First-principles data

[PBE+D3(BJ)] ordered Rb0.5Li0.5F (C2/c), +2.4% uniaxial strain along [100], other dimensions held (remark: doubtful): hole mass (harmonic mean over directions) = 5.958 m_e
[DFT-r2SCAN] In3P2As (I-4m2), +0.8% biaxial strain in the (100) plane: hole mass (harmonic mean over directions) = 0.111 m_e, energy relative to the unstrained cell = 1.352 meV/atom, mean in-plane stress, positive in tension = 1.008 GPa
[DFT-PBE] Pb2LaNbO6 (C2/m) (remark: doubtful): hole mass (harmonic mean over directions) = 0.879 m_e
[PW91] cubic cesium lead tribromide: hole mass (harmonic mean over directions) = 0.172 m_e [experiment: CsPbBr3 (Pnma): hole mass 0.26 m_e (angle-resolved photoelectron spectroscopy)]
[DFT-PBEsol] ordered Sr0.5Ca0.5GaHF4 (I4/mmm), +1% biaxial strain in the (100) plane: hole mass (harmonic mean over directions) = 7.274 m_e, energy relative to the unstrained cell = 0.883 meV/atom, mean in-plane stress, positive in tension = 1.467 GPa
[DFT-PBE] Li2ZnOSe (P4/mmm) (remark: doubtful: the gap is so narrow that the bands may be inverted): hole mass (harmonic mean over directions) = 0.323 m_e
[DFT-PBE] Ca3AsSb (Pmm2), -1% biaxial strain in the (001) plane (remark: doubtful): hole mass (harmonic mean over directions) = 0.646 m_e
[DFT-r2SCAN] zinc indium selenide (Ama2): hole mass (harmonic mean over directions) = 0.332 m_e
[optB88-vdW] LiAuO (Fddd) (remark: doubtful: it relaxed to a cell whose proportions differ from the given one's by over 8%): hole mass (harmonic mean over directions) = 0.316 m_e
[DFT-r2SCAN] Cd4Mg2S3Se3 (P3m1): hole mass (harmonic mean over directions) = 0.489 m_e
[DFT-PBE] ordered NaCl0.6Br0.4 (Immm), on the lattice of Ag5Cl3Br2: hole mass (harmonic mean over directions) = 1.232 m_e
[DFT (LDA)] ordered Cd0.5Zn0.5ClBr (Cm), +3% biaxial strain in the (100) plane: hole mass (harmonic mean over directions) = 1.429 m_e
[DFT-PBE] MgZnGe2O6 (Cm) (remark: doubtful): hole mass (harmonic mean over directions) = 1.970 m_e
[DFT-PBE] thortveitite-type In2Ge2O7 (C2/m), +0.8% uniaxial strain along [100]: hole mass (harmonic mean over directions) = 1.127 m_e, energy relative to the unstrained cell = 0.273 meV/atom, uniaxial stress, positive in tension = 0.976 GPa
[DFT-PBE] ordered Ba2Mg0.5Zn0.5As2 (I222), -2.25% biaxial strain in the (001) plane: hole mass (harmonic mean over directions) = 0.488 m_e, energy relative to the unstrained cell = 8.059 meV/atom, mean in-plane stress, positive in tension = -1.831 GPa
[DFT-PBEsol] ordered ZnS0.25Se0.5Te0.25 (Pmm2), +1% uniaxial strain along [100]: hole mass (harmonic mean over directions) = 0.234 m_e, energy relative to the unstrained cell = 0.498 meV/atom, uniaxial stress, positive in tension = 0.811 GPa
[PBE+D3(BJ)] GaAl2N3 (P3m1), +0.75% biaxial strain in the (10-10) plane (remark: doubtful): hole mass (harmonic mean over directions) = 0.566 m_e
[DFT (LDA)] InGa3P3As (Cm), -2% biaxial strain in the (001) plane: hole mass (harmonic mean over directions) = 0.142 m_e
[DFT-r2SCAN] BaSrTi2O6 (Fm-3m), -0.5% uniaxial strain along [110] (remark: doubtful): hole mass (harmonic mean over directions) = 1.167 m_e
[DFT-r2SCAN] In4GaAlN6 (Cm): hole mass (harmonic mean over directions) = 0.264 m_e
[DFT-PBE] WCrO6 (Pm): hole mass (harmonic mean over directions) = 3.520 m_e
[PW91] ordered CsSnCl1.5Br1.5 (Pmmm): hole mass (harmonic mean over directions) = 0.073 m_e
[DFT (LDA)] ordered Cd0.25Zn0.75S0.5Te0.5 (P-4m2), -1.6% biaxial strain in the (001) plane (remark: doubtful): hole mass (harmonic mean over directions) = 0.222 m_e
[AM05] HfGeSi2O8 (Imm2), at 20 GPa: hole mass (harmonic mean over directions) = 1.493 m_e
[r2SCAN+SOC] InBN2 (R3m): hole mass (harmonic mean over directions) = 0.361 m_e
[GLLB-SC] ordered Sn0.5Ge0.5S0.5Se0.5, 2D sheet, +2% uniaxial strain along a shortest lattice vector: hole mass (harmonic mean over directions) = 0.172 m_e
[DFT-PBEsol] ordered In0.4Al0.6P0.4As0.6 (R3m): hole mass (harmonic mean over directions) = 0.214 m_e
[DFT-PBE] GeSi2N4 (Pm), -3% uniaxial strain along [001]: hole mass (harmonic mean over directions) = 1.132 m_e, uniaxial stress, positive in tension = -7.536 GPa
[DFT-PBEsol] omeiite (OsAs2) (Pnnm): hole mass (harmonic mean over directions) = 1.113 m_e
[DFT-PBE] corundum-type rhodium sesquioxide, +1% biaxial strain in the (10-10) plane: hole mass (harmonic mean over directions) = 2.370 m_e, energy relative to the unstrained cell = 2.048 meV/atom, mean in-plane stress, positive in tension = 2.983 GPa
[GLLB-SC] cubic perovskite potassium cadmium trifluoride, at 3 GPa (remark: doubtful): hole mass (harmonic mean over directions) = 0.984 m_e
[rev-vdW-DF2] PbGeBr2I2 (R-3m): hole mass (harmonic mean over directions) = 1.276 m_e